First-principles data

| compound | symmetry | case | experiment | functional | remark | result |
|---|---|---|---|---|---|---|
| YScInN3 | Imm2 | - | - | DFT (r2SCAN) | - | lowest zone-center optical phonon frequency (negative if imaginary) 123.5 cm^-1; mean phonon thermal conductivity κph at a temperature of 300 K 8.753 W/mK; κl,avg (300 K, no isotope scattering) 8.756 W/mK |
| In2TiF6 | C2/m | - | - | DFT (PBEsol) | - | enthalpy of formation -2.65 eV/atom |
| Ir2GaAl | P4/mmm | - | - | DFT (LDA) | - | average volume per atom 13.3 Å^3/atom |
| ordered Cd0.2Zn0.8O | R3m | +3% biaxial strain in the (0001) plane | - | MACE-MPA-0 (machine-learned potential) | - | average volume per atom 13.7 Å^3/atom |
| C2HgN2S2 | C2/m | at 1.5 GPa | C2HgN2S2 (C2/m) at ambient pressure: volume = 20.12 Å³/atom (diffraction) | rVV10 | - | average volume per atom 18.3 Å^3/atom |
| TaNbAl | I4mm | - | - | WC | - | density of states within about 0.2 eV of the Fermi energy 1.042 states/eV per atom; average Fermi velocity 2.816 10⁵ m/s |
| WNb5 | C2/m | - | - | DFT (PBEsol) | - | ΘD (elastic) 246.2 K |
| Ta2W3Mn | R-3m | - | - | DFT (PBEsol) | - | bulk elastic modulus 261 GPa |
| SrAgP | P6_3/mmc | - | volume = 23.09 Å³/atom (diffraction) | revTPSS | - | average volume per atom 23.0 Å^3/atom |
| Mg2PbHgTe4 | P3m1 | - | - | WC | - | average volume per atom 37.4 Å^3/atom |
| Cd3SSe2 | Immm | - | - | PBEsol+D3(BJ) | doubtful: it includes the strain energy of another functional's geometry | enthalpy of formation -0.49 eV/atom |
| ordered Sn0.9Si0.1 | R3m | +3% biaxial strain in the (0001) plane | - | DFT (r2SCAN) | without LO-TO splitting | maximum zone-center phonon frequency (no LO-TO splitting) 313 cm^-1 |
| LaRuBiO6 | P312 | - | - | DFT (r2SCAN) | doubtful: two programs disagree under PBEsol | me* 3.79 m_0 |
| AgTl4AlSe8 | P-42m | - | - | hybrid DFT (HSE06) | - | calculated smallest direct gap 0.710 eV |
| LiCu3TiSe4 | P-43m | - | - | DFT (r2SCAN) | - | average volume per atom 20.7 Å^3/atom |
| La2Sn2S3OCl2 | Pm | on the lattice of La2Pb2S3OCl2 | - | DFT (r2SCAN) | - | total (electronic + ionic) dielectric constant 11.5 |
| Co2Al2Si | P-3m1 | -1% uniaxial strain along [0001] | - | r²SCAN+rVV10 | - | density of states within about 0.2 eV of the Fermi energy 0.584 states/eV per atom; strain energy per atom 1.211 meV per atom; uniaxial normal stress (compression negative) -3.059 GPa |
| TiSnO4 | I4_1md | - | - | LDA (VWN) | - | calculated smallest direct gap 1.585 eV |
| FeZn | Pm-3m | - | - | SevenNet-0 (machine-learned potential) | - | enthalpy of formation 0.07 eV/atom |
| TaO | P4/nmm | -1.2% uniaxial strain along [001] | - | hybrid DFT (HSE06) | - | density of states within about 0.2 eV of the Fermi energy 0.537 states/eV per atom; average Fermi velocity 4.651 10⁵ m/s |
| Sc2NiAl | P4/mmm | on the lattice of Sc2NiIn | - | DFT (r2SCAN) | doubtful | average Fermi velocity 4.693 10⁵ m/s |
| Sc2AlO | P63/mmc | - | - | DFT (r2SCAN) | - | average volume per atom 15.6 Å^3/atom |
| ScCu2Al3 | P6/mmm | - | - | r²SCAN-L | - | enthalpy of formation -0.36 eV/atom |
| NiPtAg2O4 | P2/m | +3% uniaxial strain along [010] | - | DFT (r2SCAN) | - | average volume per atom 13.0 Å^3/atom |
| cubic perovskite BaNbO3 | - | - | - | DFT (r2SCAN) | - | bulk elastic modulus 185 GPa |
| V2MnRu2Ir | I4/mmm | - | - | hybrid DFT (HSE06) | not the ground state | magnetization M 1.01 Bohr magnetons per atom |
| ZrV2TaN4 | P2/m | - | - | PBEsol+DMFT | - | maximum dynamically screened moment of a d shell in the paramagnetic state 1.743 Bohr magnetons; maximum short-time (τ = 0) d-shell moment 2.313 Bohr magnetons |
| ZrRhPdCu | Pmmm | - | - | rev-vdW-DF2 | - | density of states within about 0.2 eV of the Fermi energy 0.197 states/eV per atom; average Fermi velocity 4.253 10⁵ m/s |
| AgCu2SbTe4 | I-42m | - | - | DFT (LDA) | - | enthalpy of formation 0.01 eV/atom |
| LiIr2Ge2 | I4/mmm | - | - | DFT (PBEsol) | - | elastic tensor component C33 197.5 GPa; elastic tensor component C44 8.23 GPa; ν (Hill average) 0.394 |
| V2In | I4/mmm | -3% biaxial strain in the (001) plane | - | hybrid DFT (HSE06) | - | lowest zone-center optical phonon frequency (negative if imaginary) 167.8 cm^-1 |
| Ti3Pt4 | I4/mmm | on the lattice of Ti3Cu4 | - | hybrid DFT (HSE06) | - | calculated band gap 0.00 eV |